Within DFT-PBEsol, Sr2BiNbO6 (space group Pmm2) is found to have a formation enthalpy of -2.46 eV atom⁻¹.

Within DFT (LDA), F$_3$Sc (space group Fm$\bar{3}$m, no. 225) (remark: without LO-TO splitting) is found to have a highest optical phonon frequency at Γ of 474 cm-1. Measurements on F3Sc (Pm-3m) find a highest zone-centre phonon of 520 cm⁻¹ (powder, infrared absorption band).

Within DFT-PBEsol, alpha-GeTe (-2.4% (10$\bar{1}$0) biaxial strain) (remark: without LO-TO splitting) is found to have a highest optical phonon frequency at Γ of 131 cm-1. As measured, unstrained GeTe (rhombohedral, R3m) has a highest zone-centre phonon of 140 cm⁻¹ (A1 mode, Raman).

GdIn (space group Pm-3m) (on the lattice of CaIn) was studied in DFT-PBEsol, where its mean carrier speed at the Fermi energy equals 3.566 10⁵ m/s and its largest atomic spin magnetic moment equals 6.844 μ_B.

Within DFT-PBE, ordered Mg$_{0.75}$Zn$_{0.25}$O (space group C2/m, no. 12) (+1% (001) biaxial strain) is found to have a maximum distance from Mg to its first-shell neighbors of 2.153 Å and a relative change in the (001) interplanar spacing of -0.661 %.

PbS$_2$Zn (space group R$\bar{3}$m, no. 166) was studied in AM05, where its volume per atom equals 20.7 Å³/atom.

Within DFT (LDA), AlGa$_2$In$_2$P$_5$ (space group R3m, no. 160) is found to have a computed direct gap E$_g$,dir of 0.745 eV.

Within PBE+D3, LiSbSe$_2$ (space group R$\bar{3}$m, no. 166) is found to have a volume per atom of 22.8 Å³/atom.

SSe$_5$Sn$_3$ (space group R3, no. 146) (+0.75% (0001) biaxial strain) was studied in PBE+D3, where its volume per atom equals 26.9 Å³/atom.

Within DFT-PBE, anti-K2NiF4-type Bi$_2$Ca$_4$O is found to have a computed direct gap E$_g$,dir of 1.063 eV.

CdS$_3$SeZn$_3$ (space group Pm, no. 6) was studied in DFT-PBEsol, where its harmonic average of the effective mass of holes over crystal directions equals 0.352 m₀, its shear modulus (VRH average) equals 26.83 GPa, its polycrystalline Young's modulus (Hill) equals 71.36 GPa, its isotropic Poisson ratio (VRH) equals 0.330 and its longitudinal wave speed c$_L$ in a polycrystal equals 4.735 km s⁻¹.

AlGaPAs (space group C2) was studied in DFT-PBE (remark: doubtful: it includes the strain energy of another functional's geometry), where its formation enthalpy equals -0.45 eV atom⁻¹.

Within LAK, anti-CdI2-type OTi$_2$ is found to have a computed band gap of 0.00 eV.

Within PET-OMAD-S+D3(BJ) (machine-learned potential), In2SeS (space group P-3m1) is found to have a bulk modulus B$_0$ of 38 GPa.

Within DFT-PBEsol, As$_2$Ga$_3$Sb (space group I$\bar{4}$m2, no. 119) is found to have a crystal density of 5.412 g/cm^3, a ⟨d$_{NN}$⟩ of 2.499 Å, a unit-cell parameter a of 4.126 Å, a cell length c of 17.33 Å and an average Ga-site bond length (4 nearest neighbors) of 2.520 Å.

Within DFT-PBEsol, RbPbI2Br (space group P4/mmm) (at 3 GPa) is found to have a unit-cell parameter a of 6.017 Å, a cell length c of 5.597 Å, a crystal density of 5.133 g/cm^3, a ⟨d$_{NN}$⟩ of 3.145 Å, a shortest bond length from Rb to its first coordination sphere of 4.109 Å and a maximum distance from Rb to its first-shell neighbors of 4.255 Å.